Formula; Space group; Case; Functional; Result; experiment
Na2AgAs; Cmcm, No. 63; gap: HSE06, wavelength: 589, thickness: 500; r²SCAN+rVV10; theoretical Kane energy of the transition across the least direct gap 0.91 eV; -
Mg2CuAl3; R-3m, No. 166; -; DFT-r2SCAN; energy of formation -0.10 eV/atom; -
lanthanum oxybromide (LaOBr); P4/nmm, No. 129; -; DFT-HSE06; theoretical band gap 5.16 eV; band gap 5.35 eV (powder, diffuse reflectance)
ScPSO7; P1, No. 1; -; DFT-r2SCAN; energy of formation -2.39 eV/atom; -
dolomite-type SrSn(BO3)2; R-3; -; DFT-r2SCAN; "least Grüneisen parameter of a zone-centre line above 50 cm⁻¹ -0.19; highest zone-centre line's Grüneisen parameter 0.52; highest zone-centre line's slope with pressure 5.86 cm⁻¹ per GPa; highest vibration at Γ, without the longitudinal shift 1241 cm⁻¹; slope with pressure of the highest Raman-active line 6.17 cm⁻¹ per GPa; bulk modulus under hydrostatic pressure 110 GPa"; -
K2PdSeS; C2/m, No. 12; -; r²SCAN+rVV10; static permittivity 8.8; -
indium zinc sulfide (ZnIn2S4); P63mc, No. 186; -; DFT-HSE06; theoretical band gap 1.08 eV; band gap 2.46 eV (powder, diffuse reflectance)
Cs2BiInBr6; I4/m, No. 87; -; r²SCAN+rVV10; "density 4.51 g/cm³; energy above competing phases 65 meV/atom; cohesive energy 2.90 eV/atom"; -